DFT results

When GaPtHfLi [F-43m] is calculated with MACE-MPA-0 (machine-learned potential), the bulk modulus is 166 GPa.

We ran PBEsol on Ni2Mo3 [C2/m] and found that its density of states within about 0.2 eV of the Fermi level is 0.523 states/eV per atom, its shear modulus (Hill average) is 104.6 GPa, its Young's modulus (Hill average) is 277.3 GPa, its Poisson's ratio (Hill average) is 0.326, its longitudinal speed of sound in a polycrystal is 6.318 km/s and its transverse speed of sound in a polycrystal is 3.210 km/s.

When Ag2AuSbTe4 [I-42m] is calculated with r2SCAN, the density is 6.613 g/cm³, the mean distance to the nearest neighbour is 2.754 Å, the lattice constant a is 6.404 Å, the lattice constant c is 12.80 Å and the mean distance from the Au site to its 4 nearest neighbours is 2.736 Å.

We ran mBEEF on ZnMgLi2Rb2Se4 [C222] and found that its volume is 25.8 Å³ per atom.

When 3R-GaSe is calculated with r2SCAN+D3(BJ), the volume is 24.5 Å³ per atom. Experiment gives GaSe (P63/mmc) a volume of 24.24 Å³/atom (diffraction).

When Ti3NbC2N2 [Pmm2] is calculated with r2SCAN-L (remark: doubtful: it includes the strain energy of another functional's geometry), the formation energy is -0.88 eV per atom.

We ran r2SCAN+SOC on TaWRe2P4 [Fmm2] and found that its volume is 14.5 Å³ per atom.

When PdKCsI4 [Pmmm] is calculated with SevenNet-l3i5 (machine-learned potential), the bulk modulus is 7 GPa.